Computed values

At the r2SCAN+rVV10 level, cubic AlAuCu$_{2}$ in F-43m, No. 216 shows a N(E) within ~0.2 eV of E$_{F}$ of 0.249 states/eV per atom and an average Fermi velocity of 12.82 10⁵ m/s.
Experimentally, MnO3Ti (R-3) at ambient pressure has a volume of 10.89 Å³/atom (diffraction). According to rigid-ion Morse (force field), rhombohedral MnO$_{3}$Ti in R3c, No. 161 (at 10 GPa) has an average volume per atom of 10 Å3/atom.
According to DFT (PBEsol), Fe2PtNiN in P4/mmm has a cell length a of 3.795 Å, a length of lattice vector c of 3.783 Å, a ρ$_{calc}$ of 11.57 g/cm^3, an average nearest-neighbor distance of 2.051 Å, a minimum distance from N to its nearest neighbors of 1.892 Å and a distance from nitrogen to the furthest atom in its first coordination sphere of 1.897 Å.
According to PET-OMAD-S (machine-learned potential), MnP-type PdGe in Pnma has a bulk modulus K of 135 GPa.
At the DFT (r2SCAN) level, AgIn4I5 in R-3m shows a Θ$_{D}$ (elastic) of 83.30 K.
According to optB88-vdW, SrHOCl in P3m1 has an average volume per atom of 18 Å3/atom.
At the rSCAN level, monoclinic AgCl$_{3}$K in C2/c, No. 15 (remark: doubtful: it includes the strain energy of another functional's geometry) shows a structural energy difference relative to the R-3c form of 40.06 meV atom⁻¹.
According to DFT (PBEsol), PtIrNi2Al4 in Pmm2 has a heat of formation of -0.8 eV per atom.